First-principles data

In₂Na₂GeS₆ (No. 9) by HSEsol → calculated least direct gap 3.41 eV; vs experimental value: band gap 3.17 eV (powder, 298 K, UV-vis diffuse reflectance)
B₆P (No. 166), based on the r2SCAN crystal structure by r²SCAN0 → calculated least direct gap 4.30 eV
BaV₂O₈Se (No. 62) by AM05 → calculated least direct gap 1.91 eV; vs experimental value: band gap 2.13 eV (powder, UV-vis diffuse reflectance)
CdIn2S4 (Fd-3m), on the r2SCAN structure by HSE06 → calculated least direct gap 2.34 eV; vs experimental value: smallest direct gap 2.62 eV (spinel, 300 K, allowed transition, optical)
KI (No. 225), using the r2SCAN-rVV10 relaxed structure by B3LYP → calculated least direct gap 5.39 eV; vs experimental value: band gap 6.0 eV (rocksalt)
SbTeI (No. 12), using the r2SCAN-rVV10 relaxed structure by r²SCAN0 → calculated least direct gap 2.32 eV
CoBr2 (P-3m1) by HSE06+D3 (remark: D3 may have made this false) → calculated least direct gap 3.50 eV; vs experimental value: CoBr2 (P-3m1): band gap 3.0 eV (film, 1 layer, scanning tunnelling spectroscopy)
Fe2B2O5 (P-1) by HSE06 → calculated least direct gap 3.64 eV; vs experimental value: band gap 3.6 eV (absorption edge from diffuse reflectance)
NaBO₂ (No. 167) by vdW-DF-cx → calculated least direct gap 4.32 eV
SnGa₂GeS₆ (No. 43) by rVV10 → calculated least direct gap 1.11 eV
LiClO4 (Pnma) by HSEsol → calculated least direct gap 8.60 eV
Cs₂Sb (No. 62) by HSEsol → calculated least direct gap 0.84 eV
ZnWO4 (P2/c) by HSEsol → calculated least direct gap 4.51 eV
Cu2MgSiS4 (Pmn21), on the r2SCAN structure by DD-RSH-CAM with spin-orbit coupling → calculated least direct gap 3.82 eV; vs experimental value: band gap 3.2 eV (orthorhombic)
CuSe₃Br (No. 53) by B3LYP → calculated least direct gap 2.75 eV
Hg₆Cs₂S₇ (No. 102) by LDA → calculated least direct gap 0.61 eV; vs experimental value: band gap 1.63 eV (single crystal, direct, undoped)
AlCl3 (C2/m) by HSE06 → calculated least direct gap 7.01 eV
CsGdHgSe3 (Cmcm) by LDA → calculated least direct gap 1.33 eV; vs experimental value: band gap 2.54 eV (orthorhombic, single crystal, (010) face)
VCu₂RbS₄ (No. 40) by revPBE+D3 → calculated least direct gap 1.23 eV; vs experimental value: band gap 1.45 eV (optical measurement)
rock-salt VO (No. 225) by SCAN → calculated least direct gap 2.10 eV
Bi₂Ba₃TeO₉ (No. 165), based on the r2SCAN crystal structure by DD-r²SCANH with spin-orbit coupling → calculated least direct gap 3.02 eV
SnGeS₃ (No. 14), using the r2SCAN-rVV10 relaxed structure by r²SCANh → calculated least direct gap 2.39 eV; vs experimental value: band gap 2.23 eV
thenardite-type Ag₂SO₄ by HSE06+D3 → calculated least direct gap 3.32 eV
HgCl (No. 139), using the r2SCAN-rVV10 relaxed structure by HSE06 → calculated least direct gap 3.93 eV
iridarsenite (IrAs₂) (No. 14) by HSEsol → calculated least direct gap 1.70 eV
bixbyite-type Tm₂S₃ by revPBE+D3 (remark: 4f levels left out) → calculated least direct gap 2.24 eV
LuCd4O(BO3)3 (Cm), on the r2SCAN structure by G0W0 from r²SCAN, plus r²SCAN's shift by spin-orbit coupling → calculated least direct gap 4.46 eV
kagome-staircase V₂Ni₃O₈ by optB86b-vdW → calculated least direct gap 0.91 eV; vs experimental value: band gap 2.29 eV (Kagome staircase, single crystal, 300 K, optical absorption)
zinc-blende InSb (No. 216), using the r2SCAN-rVV10 relaxed structure by TASK → calculated least direct gap 0.42 eV; vs experimental value: band gap 0.18 eV (zincblende, 298 K)
Mo₃Mn₂O₈ (No. 186) by HSE06+D3 (remark: D3 may have made this false) → calculated least direct gap 2.60 eV
ThOS (No. 129) by r²SCAN0 → calculated least direct gap 3.01 eV; vs experimental value: optical gap 2.22 eV (at an unstated temperature, by optical absorption, on a single crystal)
Ba4B11O20F (Cmc21) by PBE0 → calculated least direct gap 7.43 eV